First-principles data

Ge5C3 [P-43m] by MACE-MPA-0 (machine-learned potential) -> shear modulus (Hill average) 60.07 GPa, Young's modulus (Hill average) 161.9 GPa, elastic constant C11 233.5 GPa, elastic constant C12 149.7 GPa, elastic constant C44 76.45 GPa, Poisson's ratio (Hill average) 0.348
hafnium silicate (HfSiO4) [Cmmm] by DFT (PBEsol) -> shear modulus (Hill average) 138.1 GPa, Young's modulus (Hill average) 351.7 GPa [measured: HfSiO4 (I41/amd): Young's modulus = 297 GPa (powder, nanoindentation)]